Calculated properties

We ran HISS on A15 GaNb3 and found that its cell volume per atom is 17.0 Å³ per atom. In the lab, it shows a volume of 17.21 Å³/atom (diffraction). We ran rev-vdW-DF2 on monoclinic ordered PtSSe0.5Te0.5 [P2_1/m] and found that its electronic DOS in a window of about ±0.4 eV centered on the Fermi energy is 0.272 states/eV per atom. We ran HSE06 on Ga replacing Ge (site 1 of 2) in monoclinic Ag4Ge2HgS7 [Cc] (1 out of 4) and found that its ΔE_sub is 0.23 eV. When cubic CoSbTh [F-43m] is calculated with DD-RSH-CAM, the calculated largest energy gap near the Fermi level is 0.890 eV and the calculated energy separation between the highest filled and lowest empty states is 0.890 eV. We ran SevenNet-l3i5 (machine-learned potential) on orthorhombic AsCoCuLuP [C222_1] (remark: doubtful: it relaxed to a cell whose proportions differ from the given one's by over 8%) and found that its cell volume per atom is 15.1 Å³ per atom. When Co replacing Si (site 4 of 10) in trigonal ordered Sn0.125Ge0.25Si0.625 [P3m1] (1 out of 30) is calculated with LDA, the electronic DOS in a window of about ±0.4 eV centered on the Fermi energy is 0.162 states/eV per atom. We ran PET-OMat-S (machine-learned potential) on Zr3TiTa2Ge4 [Amm2] and found that its elastic Debye temperature θD is 383.0 K. When tetragonal NaNdO2 [I4_1/amd] is calculated with PBEsol, the electronic DOS in a window of about ±0.2 eV centered on the Fermi energy is 1.561 states/eV per atom, the spin polarisation near the Fermi level is 100 % and the maximum local spin moment is 2.842 μB. When neutral interstitial H in orthorhombic IrNb6W [Amm2] (32-site supercell) is calculated with N12, the electronic DOS in a window of about ±0.4 eV centered on the Fermi energy is 0.687 states/eV per atom. When Ru substituting for W in WRh3 [P63/mmc] (1 in 6) is calculated with PBEsol, the ΔE_sub is 1.52 eV. We ran r²SCAN on a (110) slab of cubic CsH6KSi [F-43m] (8.6 Å thick) and found that its EA is 1.82 eV. We ran r²SCAN on trigonal BrCl2Cs3 [P-3m1] and found that its cell volume per atom is 44.9 Å³ per atom. When GaAlInN3 [Cc] is calculated with r²SCAN (remark: doubtful), the hole effective mass (harmonic mean over directions) is 0.495 mₑ. When a slab cut parallel to the (100) plane of CdPb4Te5 (roughly 8 Å in thickness, corresponding to a {322} face of the cubic parent) is calculated with HISS, the calculated energy gap is 0.92 eV. When Se replacing F (site 2 of 3) in orthorhombic Ba2F5 [Ibam] (1 out of 20) is calculated with r²SCAN, the avg. dopant–NN distance (2 neighbors) is 1.921 Å and the volumetric strain based on volume per atom is 16.75 %. We ran r²SCAN+rVV10 on a (010) slab of monoclinic ordered Ga2Se1.5Te1.5 [Cm] (8.1 Å thick) (remark: doubtful: it includes the strain energy of another functional's geometry) and found that its surface energy σ is 0.44 J/m2. We ran r²SCAN+SOC on neutral antisite Cu on the Pd sublattice in rhombohedral CuIn4Pd2 [R-3m] (28-site supercell) and found that its electronic DOS in a window of about ±0.4 eV centered on the Fermi energy is 0.408 states/eV per atom. We ran r²SCAN+rVV10 on Cr replacing Ni in spinel GeNi2O4 (1 out of 8) (remark: doubtful: the moment doesn't fit the electron count, so bands are partly filled on this k-mesh) and found that its total spin magnetic moment of the cell is 16.48 μB and its maximum local spin moment is 2.713 μB. When Ge substituting for Sb (site 2 of 3) in Ba2PdCu3Sb4 [C222] (1 in 12) is calculated with PBEsol, the electronic DOS in a window of about ±0.4 eV centered on the Fermi energy is 0.379 states/eV per atom. When hexagonal Li2NbSe4V [P-6m2] is calculated with HSE06, the unit-cell parameter a is 3.439 Å and the c lattice constant is 13.44 Å. When a (010) slab of orthorhombic Ge2PtTi [Pmc2_1] (6.4 Å thick) is calculated with r²SCAN, the surface energy σ is 1.41 J/m2. When monoclinic Ge2HfNbNi [C2/m] is calculated with HSE06, the electronic DOS in a window of about ±0.4 eV centered on the Fermi energy is 0.363 states/eV per atom. When monoclinic AlAsGa3NP2 [Pm] is calculated with vdW-DF-C09 (remark: doubtful: it includes the strain energy of another functional's geometry), the heat of formation is -0.35 eV/atom. When a (110) slab of cubic MoRuVW [F-43m] (10.8 Å thick) is calculated with r²SCAN+SOC, the electronic DOS in a window of about ±0.2 eV centered on the Fermi energy is 0.820 states/eV per atom.